Calculated properties

DFT-r2SCAN gives cubic lead titanate [Pm-3m, no. 221] (pressurized to 16 GPa) an atomic volume of 11.4 Å^3/atom. In experiments on PbTiO3 (P4mm) at ambient pressure, the volume is 12.62 Å³/atom (298 K, diffraction). SevenNet-0 (machine-learned potential) gives titanium orthosilicate (TiSiO4) [P-421m, no. 113] an atomic volume of 9.3 Å^3/atom. DFT-r2SCAN predicts that TaNbN2 (tantalum niobium nitride) [P-6m2, no. 187] has an atomic volume of 10.6 Å^3/atom. revTPSS predicts that NbTi3Si4 [Pmmm] (+2.4% biaxial strain in the (001) plane) has a calculated bandgap energy of 0.00 eV. r2SCAN+D4 gives Al1 As1 In1 P1 [Pmm2, no. 25] (biaxial ε_∥ = -0.75%, (001) plane) a calculated bandgap energy of 1.41 eV. MACE-MPA-0 (machine-learned potential) predicts that the Ti-Ta-Ru-Co compound TiTaRuCo5 [Pmm2, no. 25] (biaxial ε_∥ = -1%, (100) plane) has an E(ε) − E(0) of 2.090 meV atom⁻¹ and a direction-averaged in-plane stress σ_ip (positive for tension) of -2.744 GPa. DFT-PBE predicts that Sn5Bi3 [R3m] has a calculated bandgap energy of 0.00 eV. PET-OMat-S+D3(BJ) (machine-learned potential) gives InGaSeTe [P-6m2] (-0.5% biaxial strain in the (0001) plane) an E(ε) − E(0) of 0.390 meV atom⁻¹ and a direction-averaged in-plane stress σ_ip (positive for tension) of -0.412 GPa. DFT (LDA) predicts that the Au-Sn compound AuSn4 [Ccce, no. 68] has a DOS near E_F (about ±0.2 eV) of 0.414 states/eV per atom. PBE0 gives cadmium metavanadate (CdV2O6) [C2/m, no. 12] a calculated bandgap energy of 4.79 eV. PET-MAD-S 1.6 (machine-learned potential) gives B1 Ga1 P2 [P-4m2, no. 115] a lowest optical-branch frequency at the BZ center (negative for an imaginary mode) of 186.1 cm^-1. DFT-PBEsol predicts that tantalum pentoxide (Ta2O5) [P-1, no. 2] (cell parameters taken from V2O5) has an average nearest-neighbor distance of 1.815 Å and a mean first-shell distance at the Ta site of 1.885 Å.